According to MS-PBEl, SnNb2O6 (space group C2/c) (-1.2% uniaxial strain along [100]) has a calculated electronic band gap of 1.82 eV. In experiments on unstrained SnNb2O6 (C2/c), the band gap is 2.4 eV. According to r2SCAN+rVV10, 2H-molybdenum ditelluride (space group P6₃/mmc) ([11̄00], [0001] shear strain component = +1.5%) (remark: without LO-TO splitting) has a top zone-centre optical mode of 293 cm-1. As measured, unstrained MoTe2 (P63/mmc) has a highest zone-centre phonon of 290 cm⁻¹ (micro-Raman). At the r2SCAN+rVV10 level, NbWS2Te2 (space group P3m1) (remark: without LO-TO splitting) shows a top zone-centre optical mode of 377 cm-1. At the mBEEF level, beta1-Cu3Al (space group Fm-3m) (+2% uniaxial strain along [001]) (remark: doubtful: the k-mesh, or the interpolation on it, may be too coarse) shows an elastic strain energy of 0.224 meV atom⁻¹ and a stress along the uniaxial loading direction (positive for tension) of -0.413 GPa.